## ZrSn$_5$N$_8$ in R$\bar{3}$m, no. 166
DFT (PBEsol) results
volume: 13.3 Å³ per atom

## BaS$_2$ in I4/mcm, no. 140
DFT (r2SCAN) results
volume: 27.7 Å³ per atom
experimental value: BaS2 (C2/c): volume = 29.04 Å³/atom (diffraction)

## Cd$_2$GeSiSb$_4$ in I$\bar{4}$, no. 82
PET-MAD-S 1.6 (machine-learned potential) results
volume: 30.8 Å³ per atom

## LaIn2 in Imma
DFT (r2SCAN) results
volume: 28.5 Å³ per atom

## hcp Co in P63/mmc, -1% uniaxial strain along [1-100]
mBEEF results
remark: doubtful: this method may have relaxed the cell to another structure than the given one
volume: 11.5 Å³ per atom
experimental value: unstrained Co (P63/mmc): volume = 11.07 Å³/atom (diffraction)

## ordered Zr$_{0.5}$Ti$_{0.5}$N in P$\bar{3}$m1, no. 164
hybrid DFT (HSE06) results
volume: 10.6 Å³ per atom

## In5NP2As2 in R3m, at 3 GPa
GFN1-xTB (tight binding) results
volume: 23.8 Å³ per atom

## Ba$_2$Bi$_3$ in Immm, no. 71, ε$_{biax}$ = +1% in the (001) plane
hybrid DFT (HSE06) results
volume: 39.6 Å³ per atom
experimental value: unstrained Ba2Bi3 (Immm): volume = 38.43 Å³/atom (293 K, diffraction)